At the r²SCAN level, NaTi(CN₂)₂ [R3̄m] shows a shear modulus of 29 GPa and a Young's modulus of 78 GPa.

According to GGA-PBEsol, the (101̄1) surface of silver thiogallate (AgGaS₂) [R3̄m] (remark: perhaps lowered by a distortion) has a surface energy of 0.35 J/m².

At the r²SCAN level, Ba₂Cu₂Se₃ [C2/m] shows an energy of formation of -1.37 eV per atom.

According to r2SCAN+U, Fe2Ti6O15 [Pmm2] has a volume of 11.1 Å³ per atom.

According to r2SCAN+rVV10, the (001) TlAgHg₂Te₄ surface [I4̄2m] has an ionization potential of 5.21 eV.

At the r2SCAN+rVV10 level, BiCuInSe₄ [I4̄m2] shows an energy of formation of -0.25 eV per atom.

At the r2SCAN+U level, CuAuCrO5 [R-3] shows a net moment of 0.00 μB per atom.

At the r2SCAN+U level, Co₂Au₂O₅ [P4₂mc] shows a volume of 13.8 Å³ per atom.

According to r²SCAN, ordered In₀.₅Ga₁.₅O₃ [P6₃/mcm] has an energy of formation of -1.81 eV per atom.

At the r2SCAN+rVV10 level, ScGaSb₂ [R3m] shows a density of 5.39 g/cm³, an energy above competing phases of 213 meV/atom, a cohesive energy of 3.66 eV/atom and a states at Fermi level of 0.18 per eV per atom.

At the HSE06 level, theta-aluminum oxide shows a computed band gap of 6.57 eV. In the lab, it shows a band gap of 7.4 eV (θ).

At the r2SCAN+rVV10 level, SrCd₂Sb₂ [P3̄m1] shows a net moment of 0.00 μB per atom.

According to r²SCAN, Sr₃Cu₂O₄ [Cmcm] has a net moment of 0.00 μB per atom.

According to r2SCAN+D3, NbCo₂ [I4/mmm] has a shear modulus of 86 GPa and a Young's modulus of 226 GPa. When NbCo2 (Fd-3m) is measured, the Young's modulus is 290 GPa (nanoindentation).

According to r2SCAN+rVV10, CuIn3Sb2Te2 [P-4m2] has a shear modulus of 22 GPa and a Young's modulus of 56 GPa.

According to r2SCAN+rVV10, CoAgAs [Pnma] has a net moment of 0.00 μB per atom.